Na2La2SbCl5 (I4/mmm), at 4 GPa | PBE+D3(BJ) | volume 28.9 Å³/atom
Sc2BiAlO6 (P-6m2) | SevenNet-l3i5+D3(BJ) (machine-learned potential) (remark: without LO-TO splitting) | highest phonon wavenumber at q = 0 (without LO–TO splitting) 839 1/cm
orthorhombic Nb2O5 (Pmmn), ε_biax = -3% in the (010) plane | HSE06@PBE | theoretical band gap 3.86 eV [lab value: unstrained Nb2O5 (amorphous): band gap = 3.4 eV]
FeAlF5 (Immm), +2.25% uniaxial strain along [010], other dimensions held | PET-OMat-S (machine-learned potential) | strain energy E_s 2.586 meV atom⁻¹ | uniaxial stress σ (positive in tension) 2.925 GPa
CsLiZnF4 (P4/mmm) | PET-OMat-S (machine-learned potential) | volume 17.3 Å³/atom
cubic BaSrFeBiO6 (F-43m), at 8 GPa | optB86b-vdW (remark: not the ground state; doubtful) | near-Fermi-level density of states (DOS, window half-width ≈ 0.2 eV) 0.288 states/eV per atom | spin polarisation near the Fermi level -81.67 %
GaTaC2 (P63mc), on the lattice of GaVC2 | PET-OMAD-S (machine-learned potential) | lowest ω_opt(Γ) (< 0 if imaginary) 51.06 1/cm
trigonal LuInGa2O6 (P-3m1) | DFT (PBEsol) (remark: doubtful) | lattice parameter c 11.82 Å | ⟨d⟩ from the Lu site to its 6 NNs 2.193 Å
monoclinic CuAlCl2Br2 (Cm) | PBE+D3(BJ) | heat of formation -1.04 eV/atom
α-Si3N4 | DFT (PBEsol) (remark: doubtful) | m_h* (harmonic average over directions) 1.372 mₑ
orthorhombic KSrVO3 (Cmce) | r2SCAN meta-GGA | net magnetization 0.00 μ_B/atom
orthorhombic MoP2 (Cmc2_1), [100], [010] shear strain component = +4.5% | DFT (PBEsol) | near-Fermi-level density of states (DOS, window half-width ≈ 0.2 eV) 0.167 states/eV per atom | strain energy E_s 11.66 meV atom⁻¹ | shearing stress 5.754 GPa
tetragonal GeZrO4 (P-4m2), using the HfZrO4 cell parameters | HSE03 | theoretical lowest direct bandgap 1.179 eV
cubic CsCdCl3 (Pm-3m), ε_biax = +1.5% in the (001) plane | DFT (PBE) | strain energy E_s 2.266 meV atom⁻¹ | mean in-plane stress σ_∥ (positive = tensile) 0.776 GPa
trigonal HfSi2CGe2 (P3m1) | DFT (PBEsol) (remark: doubtful: the cells may differ in a second way, such as a distortion that only some of them made, so their differences needn't come from the stated change) | calculated density 6.699 g/cc | mean nearest-neighbor separation 2.213 Å | unit-cell parameter a 3.126 Å | lattice parameter c 11.48 Å | ⟨d⟩ from the Hf site to its 4 NNs 2.783 Å
SnSiO4 (I41md) | DFT-LDA | heat of formation -2.47 eV/atom
rhombohedral InAl3P4 (R3m), ε_biax = +1.5% in the (10-10) plane | HSE06 hybrid DFT | theoretical lowest direct bandgap 2.463 eV
Mn4HgPb (P-6m2) | DFT (PBEsol) (remark: not the ground state) | volume 16.3 Å³/atom
CuMnHf2F11 (C2/m) | r2SCAN meta-GGA | maximum site-projected spin moment 4.650 μB
monoclinic CsRbBi2F8 (P2/m), ε_biax = +1% in the (010) plane, all other strains zero | DFT (PBEsol) (remark: doubtful) | m_h* (harmonic average over directions) 2.135 mₑ
monoclinic In3GaSe4 (Pm) | DFT-LDA (remark: doubtful: it includes the strain energy of another functional's geometry) | heat of formation -0.48 eV/atom
GaP | GW (G0W0@PBE) | theoretical band gap 2.23 eV [lab value: band gap = 2.24 eV (300 K)]
tetragonal FeCoB2 (I-4m2), uniaxial [100] strain of +1% | DFT (PBEsol) | volume 7.7 Å³/atom
tetragonal Pb2RuNbO6 (P4/mcc) | MACE-MPA-0 (machine-learned potential) | volume 13.3 Å³/atom
monoclinic Ta3W4Ag (Pm), uniaxial [010] strain of +1% | DFT (PBE) | unit-cell parameter a 2.755 Å | b-axis lattice constant 4.702 Å | lattice parameter c 10.59 Å | calculated density 16.86 g/cc | mean nearest-neighbor separation 2.739 Å | minimum distance from W to its nearest neighbors 2.691 Å
trigonal CdHgS2 (P3m1) | DFT (PBEsol) | unit-cell parameter a 4.147 Å | lattice parameter c 13.52 Å | calculated density 6.221 g/cc | mean nearest-neighbor separation 2.536 Å | minimum distance from S to its nearest neighbors 2.529 Å | maximum distance from S to its first-shell neighbors 2.552 Å
V2Se8I (I422), +1.5% uniaxial strain along [110] | PET-MAD-S 1.6 (machine-learned potential) | strain energy E_s 0.419 meV atom⁻¹ | uniaxial stress σ (positive in tension) 0.344 GPa
orthorhombic CdZnGeO4 (Imma), ε_biax = +1.5% in the (010) plane | DFT (PBEsol) | strain energy E_s 3.656 meV atom⁻¹ | mean in-plane stress σ_∥ (positive = tensile) 3.525 GPa
PtNi3Al4 (Cmmm), +4.5% shear strain between [001] and [010] | DFT (PBEsol) | theoretical band gap 0.00 eV
monoclinic Pb3CdSe4 (C2/m), ε_biax = -1.5% in the (100) plane | PBE0@PBE | theoretical lowest direct bandgap 1.759 eV
half-Heusler TiPtGe (F-43m), -0.5% biaxial strain in the (111) plane | DFT (PBEsol) | unit-cell parameter a 5.908 Å | calculated density 10.17 g/cc | mean nearest-neighbor separation 2.556 Å | minimum distance from Pt to its nearest neighbors 2.555 Å | maximum distance from Pt to its first-shell neighbors 2.567 Å | strain perpendicular to the (111) plane 0.398 % [lab value: unstrained TiPtGe (F-43m): a = 5.935 Å (powder, diffraction)]
Zr2Sn2Te3Se5, free-standing 2D crystal, using the Zr2Ti2Te3Se5 cell parameters | DFT (PBE) | near-Fermi-level density of states (DOS, window half-width ≈ 0.2 eV) 0.219 states/eV per atom